1. tetragonal NdVO₄: HSE06 unit-cell edge length a 7.358 Å, c 6.415 Å; vs expt.: a = 7.31, c = 6.42 Å (ZrSiO4 type)
2. monoclinic Re₄Si₇ (space group Cm, #8): rVV10 unit-cell edge length a 23.425 Å, b lattice parameter 3.180 Å, c 8.391 Å, β 92.79 °
3. orthorhombic CaBi₂ (space group Cmcm, #63): PBE0 unit-cell edge length a 4.768 Å, b lattice parameter 17.180 Å, c 4.536 Å; vs expt.: a = 4.697, b = 17.069, c = 4.613 Å (diffraction, on the paper's own axes)
4. GdPt2 (space group Fd-3m): LDA unit-cell edge length a 7.559 Å; vs expt.: a = 7.637 Å (MgCu2 type)
5. orthorhombic RbCuZrSe₃ (space group Cmcm, #63): PBE0 unit-cell edge length a 3.914 Å, b lattice parameter 15.424 Å, c 10.216 Å; vs expt.: a = 3.895 Å (single crystal, 293 K, single-crystal X-ray diffraction, on the paper's own axes)
6. orthorhombic BaAg₂SnS₄ (space group I222, #23): SCAN unit-cell edge length a 6.830 Å, b lattice parameter 7.222 Å, c 8.204 Å; vs expt.: a = 6.885, b = 7.122, c = 8.136 Å (single crystal, single-crystal X-ray diffraction, on the paper's own axes)
7. spinel-type K₂Cd(CN)₄: PBEsol unit-cell edge length a 12.814 Å; vs expt.: a = 12.87 Å (H1_1 (spinel type), diffraction)
8. δ-YH2 (space group Fm-3m): PBE unit-cell edge length a 5.206 Å; vs expt.: a = 5.199 Å (diffraction)
9. FeSi-type OsSi: revTPSS unit-cell edge length a 4.728 Å; vs expt.: a = 4.729 Å
10. Ni2NbSn (space group Fm-3m): PBEsol unit-cell edge length a 6.118 Å; vs expt.: a = 6.16 Å (experimental value quoted from Boff 1996)
11. cubic SiB₆: PBEsol unit-cell edge length a 4.112 Å; vs expt.: a = 4.13 Å (diffraction)
12. barringerite (Fe₂P): BEEF-vdW unit-cell edge length a 5.824 Å, c 3.425 Å; vs expt.: a = 5.868, c = 3.465 Å